compound & symmetry & system & theory & remark & result & measured \\
\hline
orthorhombic Fe-Co-Pd-Ni compound Fe$_{2}$CoPd$_{2}$Ni$_{3}$ & Pmm2, no. 25 & - & DFT (LDA) & - & density of states N(E) averaged over approximately E$_{F}$ ± 0.2 eV 0.794 states/eV per atom; spin polarization around the Fermi energy -62.85 %; largest local magnetic moment (spin contribution) 2.914 μB & - \\
tetragonal Ag$_{4}$SbAs & P4mm, no. 99 & uniaxial strain ε = +1.5% along [100] & DFT-PBE & - & density of states N(E) averaged over approximately E$_{F}$ ± 0.2 eV 0.423 states/eV per atom; strain-induced change in total energy 0.380 meV per atom; axial stress under uniaxial loading (tensile positive) 0.545 GPa & - \\
Ti9Nb & P-6m2 & at 5 GPa & CHGNet 0.3.0 (machine-learned potential) & - & cell volume per atom 16.7 Å³/atom & - \\
rhombohedral calcium iron hafnium oxide CaFe$_{2}$HfO$_{6}$ & R32, no. 155 & - & WC & doubtful: it includes the strain energy of another functional's geometry & formation enthalpy -2.39 eV atom⁻¹ & - \\
hexagonal chromium gallium aluminum carbide Cr$_{4}$GaAlC$_{2}$ & P-6m2, no. 187 & +1% biaxial strain parallel to (0001), zero out-of-plane strain & rSCAN & - & calculated band gap E$_{g}$ 0.00 eV & - \\
orthorhombic Ta$_{2}$SiGe & Pmmm, no. 47 & - & DFT (LDA) & - & formation enthalpy -0.18 eV atom⁻¹ & - \\
orthorhombic GeSiCSn & Pmm2, no. 25 & - & DFT-PBEsol & - & cell volume per atom 17.8 Å³/atom & - \\
defect chalcopyrite CdIn$_{2}$Se$_{4}$ & I-4, no. 82 & (100) in-plane biaxial strain of +3.6% & GLLB-SC & - & calculated band gap E$_{g}$ 1.75 eV & unstrained CdIn2Se4 (β, I-4): band gap = 1.3 eV (indirect, absorption edge) \\
tetragonal Fe-Pt-Ni compound Fe$_{6}$PtNi & P4/mmm, no. 123 & - & DFT-PBEsol & - & density of states N(E) averaged over approximately E$_{F}$ ± 0.2 eV 0.907 states/eV per atom; spin polarization around the Fermi energy -62.07 %; largest local magnetic moment (spin contribution) 2.817 μB & - \\
orthorhombic strontium calcium titanium oxide SrCaTi$_{2}$O$_{6}$ & Cmmm, no. 65 & - & rigid-ion Morse (force field) & - & cell volume per atom 11.7 Å³/atom & - \\
monoclinic magnesium cadmium zinc oxide Mg$_{2}$CdZnO$_{4}$ & Pm, no. 6 & (001) in-plane biaxial strain of +1.6% & DFT-PBEsol & - & wavenumber of the lowest-lying optical phonon at the Brillouin zone centre (negative if imaginary) 80.97 cm-1 & - \\
AsSbSeTe2 & - & sheet, +3% biaxial strain in its plane & DFT-PBEsol & - & ionization energy 5.15 eV & - \\
tetragonal molybdenum tungsten oxide MoWO$_{6}$ & P4mm, no. 99 & (001) in-plane biaxial strain of +0.75% & PET-MAD-S 1.6 (machine-learned potential) & - & strain-induced change in total energy 1.803 meV per atom; mean in-plane normal stress in the tension-positive convention 2.739 GPa & - \\
tetragonal Cu$_{2}$Mn$_{2}$AsP & P4mm, no. 99 & - & PW91 & not the ground state; doubtful: it includes the strain energy of another functional's geometry & formation enthalpy -0.03 eV atom⁻¹ & - \\
V3SeI7 & P63mc & at 2 GPa & PBE+D3(BJ) & - & calculated lowest direct bandgap 0.204 eV & - \\
trigonal titanium platinum sulfide TiPtS$_{4}$ & P-3m1, no. 164 & - & DFT (LDA) & - & calculated band gap E$_{g}$ 0.00 eV & - \\
monoclinic Hf-Ti compound HfTi & Cm, no. 8 & - & DFT-PBE & doubtful: it includes the strain energy of another functional's geometry & formation enthalpy 0.06 eV atom⁻¹ & - \\
rhombohedral indium gallium aluminum arsenide In$_{2}$Ga$_{2}$AlAs$_{5}$ & R3m, no. 160 & (0001) in-plane biaxial strain of +1% & DFT-PBEsol & - & strain along the (0001) plane normal -0.547 % & - \\
Ba2 Mo1 O8 Ru1 Sr2 & Amm2 & -2% isotropic strain within the (001) plane & DFT-PBE & - & cell volume per atom 14.5 Å³/atom & - \\
indium selenide InSe & - & 2D slab & LDA (VWN) & - & calculated band gap E$_{g}$ 1.59 eV & - \\
orthorhombic Y$_{3}$BiO$_{4}$Se$_{2}$ & Amm2, no. 38 & (010) in-plane biaxial strain of +1% & DFT (LDA) & - & electron effective mass m* 0.99 m_0 & - \\
cubic zinc phosphide Zn$_{3}$P$_{2}$ & Ia-3, no. 206 & - & RPBE & - & calculated lowest direct bandgap 0.639 eV & Zn3P2 (P42/nmc): band gap = 1.5 eV \\
orthorhombic Li$_{2}$Ni$_{2}$Ge$_{2}$O$_{7}$ & Ama2, no. 40 & - & PBE+U & - & cell volume per atom 13.3 Å³/atom & - \\
tetragonal Fe-Co-Ni compound Fe$_{2}$CoNi & P4/mmm, no. 123 & - & EAM (force field) & doubtful: it relaxed to a cell whose proportions differ from the given one's by over 8% & cell volume per atom 11.5 Å³/atom & - \\
tetragonal magnesium cadmium zinc oxide Mg$_{6}$CdZnO$_{8}$ & P4/mmm, no. 123 & - & PET-MAD-S 1.6 (machine-learned potential) & - & cell volume per atom 10.0 Å³/atom & - \\
trigonal tungsten molybdenum nitride WMo$_{2}$N$_{3}$ & P-3m1, no. 164 & -3% uniaxial deformation along [1-100], cell otherwise fixed & DFT-PBEsol & - & calculated band gap E$_{g}$ 0.00 eV & - \\
CoCu & C2/m & +1.12% shear strain between [001] and [010] & PET-OMat-S (machine-learned potential) & - & strain-induced change in total energy 0.266 meV per atom; shearing stress (τ) 0.668 GPa & - \\
Sn2Ge5Pb & R3m & - & DFT (LDA) & - & cell volume per atom 26.4 Å³/atom & - \\
Hg2STe & P3m1 & +2% biaxial strain in the (0001) plane & DFT (LDA) & - & strain-induced change in total energy 5.778 meV per atom; mean in-plane normal stress in the tension-positive convention 1.616 GPa & - \\
cubic iron silicide Fe$_{3}$Si & Pm-3m, no. 221 & - & PET-OMat-S (machine-learned potential) & - & cell volume per atom 11.4 Å³/atom & Fe3Si (Fm-3m): volume = 11.24 Å³/atom (diffraction) \\
cubic strontium hafnium iron oxide Sr$_{2}$HfFeO$_{6}$ & Fm-3m, no. 225 & (001) in-plane biaxial strain of +0.8% & DFT-PBEsol & doubtful & strain-induced change in total energy 1.768 meV per atom; mean in-plane normal stress in the tension-positive convention 3.147 GPa & - \\
monoclinic SiSn & Cm, no. 8 & - & PET-OMat-S (machine-learned potential) & - & formation enthalpy 0.14 eV atom⁻¹ & - \\